Simulation summary

In2 Mg1 Sr3 [P4/mmm] by hybrid DFT (HSE06) → calculated bandgap energy 0.0 eV
CdSb2 [I4122], -1.5% biaxial strain in the (110) plane by SG4 → average DOS within approximately ±0.2 eV of the Fermi level 0.101 states/eV per atom, strain energy 3.876 meV atom⁻¹, average in-plane normal stress (+ tensile, − compressive) -1.323 GPa
O1 Rb2 Se2 Zn2 [C2/m] by DFT (r2SCAN) → ρ 4.692 g cm⁻³, average nearest-neighbor distance ⟨d_NN⟩ 2.369 Å, lattice constant a 12.35 Å, unit cell dimension b 4.080 Å, c 7.819 Å, angle between the a and c axes of the conventional cell 121.3 deg
Mg2 S2 Se3 Zn3 [R3m] by DFT (r2SCAN) (remark: without LO-TO splitting) → highest optical phonon frequency at Γ 380 cm⁻¹
Bi3 La3 Se1 Te2 Y3 [Cm], under 2 GPa pressure by DFT (PBEsol) → average DOS within approximately ±0.4 eV of the Fermi level 0.459 states/eV per atom
Ba4 O1 Se3 [R-3m] by SevenNet-l3i5 (machine-learned potential) (remark: without LO-TO splitting) → highest optical phonon frequency at Γ 239 cm⁻¹
BaNiO3 [P63mc], +3% uniaxial strain along [11-20] by optB88-vdW (remark: doubtful) → strain energy 5.203 meV atom⁻¹, uniaxial normal stress (compression negative) 4.081 GPa
cubic Mg2Si by revTPSS → atomic volume 21 Å^3/atom [experiment: volume 21.34 Å³/atom (diffraction)]
Cu3 Ru1 [P-6m2] by MACE-MPA-0 (machine-learned potential) → elastic modulus C44 52.58 GPa, ν_H 0.337, polycrystalline longitudinal elastic wave velocity v_l 4.959 km/s, aggregate shear-wave velocity V_S 2.460 km/s, Debye temperature from elastic constants 353.1 K
Cu3 Ir1 Mg2 [R-3m] by hybrid DFT (HSE06) (remark: without LO-TO splitting) → highest optical phonon frequency at Γ 319 cm⁻¹
Ca1 Cl1 N1 Sr1 [P63mc] by PET-MAD-S 1.6 (machine-learned potential) → G_VRH 36.44 GPa, Hill-averaged Young's modulus 89.55 GPa, elastic modulus C11 110.5 GPa, elastic modulus C12 33.41 GPa, elastic modulus C13 24.00 GPa, elastic modulus C33 111.8 GPa
cubic perovskite CsMgCl3 [Pm-3m] by DFT (r2SCAN) → ν_H 0.241, polycrystalline longitudinal elastic wave velocity v_l 4.466 km/s, aggregate shear-wave velocity V_S 2.609 km/s, Debye temperature from elastic constants 290.7 K
ilmenite-type MgGeO3 [R-3] by hybrid DFT (HSE06) → calculated bandgap energy 5.9 eV [experiment: MgGeO3 (Pbca): optical gap 5.68 eV (polycrystal, 295 K, diffuse reflectance)]
Sc2 Si1 Te1 [R-3m] by hybrid DFT (HSE06) → E_form -1.1 eV per atom
Ti4Ir3RhSb4 [P-43m] by evGW@r2SCAN → calculated bandgap energy 1.4 eV
BaCu4As2 [Cmmm] by DFT (r2SCAN) → longest center-to-vertex distance in the Cu coordination polyhedron 2.904 Å
O6 Ru2 Sr1 [P-31m], [1-100], [0001] shear strain component = +0.75% by hybrid DFT (HSE06) → strain energy 0.066 meV atom⁻¹, shearing stress 0.141 GPa
Ba1 H3 Sn3 Sr2 Tl3 [R3] by MS0 (remark: doubtful: it includes the strain energy of another functional's geometry) → E_form -0.4 eV per atom
Li1 Sb1 Sr1 [P-6m2] by PBEsol+D3 → calculated bandgap energy 0.3 eV
LaMn2AlGaC [P4mm] by SevenNet-0 (machine-learned potential) → G_VRH 48.66 GPa, Hill-averaged Young's modulus 129.2 GPa, elastic modulus C11 178.4 GPa, elastic modulus C12 112.4 GPa, elastic modulus C13 93.72 GPa, elastic modulus C33 167.6 GPa
CaMgTi2O6 [R3] by DFT (LDA) → E_form -3.4 eV per atom
Ca1 O6 Pb1 Ti2 [Amm2] by DFT (PBEsol) → G_VRH 44.16 GPa, Hill-averaged Young's modulus 112.0 GPa, ν_H 0.268, polycrystalline longitudinal elastic wave velocity v_l 4.869 km/s, aggregate shear-wave velocity V_S 2.740 km/s
Ba1 N2 [C2/c] by hybrid DFT (HSE06) → average DOS within approximately ±0.2 eV of the Fermi level 0.403 states/eV per atom
Pb4 S1 Se2 Te1 [R3m], (11-20) biaxial strain, ε = +3% by r2SCAN+SOC → calculated bandgap energy 0.2 eV
In5AlAs3Bi3 [P3m1], -3% uniaxial strain along [11-20] by N12 → calculated bandgap energy 0.0 eV
LuYRu2Si2 [P4mm] by DFT (PBEsol) → bulk modulus 119 GPa
Au1 F1 Ra1 S1 [P4/nmm], lattice fixed to that of RaAgSF by HISS → calculated E_g^dir 1.589 eV
C2 Ge1 Pb2 Si1 [P3m1] by DFT (LDA) → bulk modulus 65 GPa
Ba1 La1 Si2 Zn2 [C2/m] by r2SCAN+SOC → atomic volume 25 Å^3/atom
Si2 Ti2 V1 [P4/mbm], uniaxial strain ε = +1% along [110] by optB86b-vdW → calculated bandgap energy 0.0 eV
Ba3OS2 [P-3m1] by mBEEF → atomic volume 29 Å^3/atom
B4N3P [Cm] by DFT (PBEsol) → orientationally averaged effective hole mass (harmonic average) 0.309 m0, G_VRH 266.0 GPa, Hill-averaged Young's modulus 610.8 GPa, ν_H 0.148, Vickers hardness H_V from an empirical formula 40.16 GPa